First-principles data

Within DFT-LDA, W2RhCuAl8 [P312] is found to have a volume of 14 Å3/atom.
Within PET-OMat-S (machine-learned potential), monoclinic YLa$_{3}$O$_{6}$ [Cm, monoclinic] is found to have a volume of 16 Å3/atom.
BeCdSi2P4 [I-4] was studied in GGA-PBEsol, where its volume equals 19 Å3/atom.
Within HSE06 hybrid DFT, trigonal In$_{2}$AuPd [P$\bar{3}$m1, trigonal] (ε$_{biax}$ = +3% in the (0001) plane) is found to have a volume of 22 Å3/atom.
Within HSE06 hybrid DFT, orthorhombic HgSiSe [Pmn2$_{1}$, orthorhombic] (remark: doubtful: it relaxed to a cell whose proportions differ from the given one's by over 8%) is found to have a volume of 26 Å3/atom.
monoclinic Ga$_{3}$PtY$_{2}$ [Cm, monoclinic] was studied in GGA-PBEsol, where its volume equals 19 Å3/atom.
CaMgScAg3 [I4/mmm] was studied in r2SCAN meta-GGA, where its volume equals 21 Å3/atom.
hexagonal ScLaO$_{3}$ [P$\bar{6}$m2, hexagonal] was studied in r2SCAN+D3(BJ), where its volume equals 19 Å3/atom. Experimentally, ScLaO3 (Pnma) has a volume of 13.31 Å³/atom (diffraction).
Within SevenNet-0 (machine-learned potential), cubic Cu$_{3}$Ti [Pm$\bar{3}$m, cubic] is found to have a volume of 13 Å3/atom.
Ba2ScTaO6 [C2/m] was studied in HSE06 hybrid DFT, where its volume equals 14 Å3/atom.
cubic AlCaF$_{6}$ [Fm$\bar{3}$m, cubic] (+1.5% [111] uniaxial strain) was studied in PET-MAD-S 1.6 (machine-learned potential), where its volume equals 17 Å3/atom.
CaFe2Si2 [I4/mmm] (+1% uniaxial strain along [100]) was studied in SCAN+rVV10, where its volume equals 15 Å3/atom.